First-principles data

wurtzite CdS (P63mc), +2% uniaxial strain along [11-20], other dimensions held
functional: DFT (PBEsol)
remark: without LO-TO splitting
highest optical phonon frequency at Γ: 288 cm-1
expt.: CdS (F-43m): highest zone-centre phonon 246 cm⁻¹ (film, 4.1 nm, 100 K, in situ resonant Raman)

Au2Pb (Fd-3m)
functional: DFT-LDA
remark: without LO-TO splitting
highest optical phonon frequency at Γ: 200 cm-1